Computed values

compound	symmetry	experimental value	theory	theoretical band gap [eV]
Ge13Si4	Fd-3m	-	HSE06	1.58
(H3O)NO3	R3c, No. 161	-	HSE06	5.79
trigonal Ge5Sb2Te8	-	-	HSE06	0.51
Cs3KSnO4	Cc, No. 9	-	HSE06	4.01
AgCuMgGeTe4	I-4, No. 82	-	HSE06	1.04
CuGaSi2AsP3	P1, No. 1	-	r2SCANh	1.52
ThW6S8	R-3, No. 148	-	HSE06	1.34
zircon-type ScPO4	I41/amd, No. 141	band gap 7.2 eV	DD-r2SCANH	8.23